Calculated properties

Formula & Symmetry & System & Method & Theoretical band gap E$_g$ [eV] & experimental value \\
\hline
L12 AuAg3 & Pm-3m & - & HSE06 & 0.00 & - \\
CoSn$_4$(0 1 0) & Ccce, #68 & 11.5 Å thick film & HSE06 & 0.00 & - \\
Co$_6$PdNi(11-20) & P3m1, #156 & 3.8 Å thick film & HSE06 & 0.00 & - \\
YZr$_2$Ga(0 1 0) & Cmcm, #63 & 10.3 Å thick film & HSE06 & 0.00 & - \\
BaAgSbSe$_3$ & P2$_1$/m, #11 & - & HSE06 & 1.43 & - \\
HfTi5Zr2O2 & I4/mmm & - & LAK & 0.00 & - \\
BaMg$_2$Au & - & slab cut parallel to the (001) plane, thickness ≈ 13 Å, indices referred to the ordered cell & HSE06 & 0.00 & - \\
inverse perovskite Ba$_3$GeO(1 0 0) & Pnma, #62 & 7.5 Å thick film & HSE06 & 0.31 & bulk Ba3GeO (orthorhombic inverse perovskite, Pnma): band gap = 0.58 eV (ceramic, 300 K, diffuse reflectance) \\
Cd$_5$SSe$_4$ & I-4m2, #119 & - & PBEsol & 0.55 & - \\
Ca2Ni & Cmcm & (001) surface, 7.9 Å film & HISS & 0.00 & - \\
Ir$_8$Rh & - & slab cut parallel to the (100) plane, ~8 Å thick ({110} of the parent cubic lattice) & PBEsol+DMFT & 0.00 & - \\
BaN6 & P21/m & (010) surface, 6.5 Å film & HSE06 & 4.92 & - \\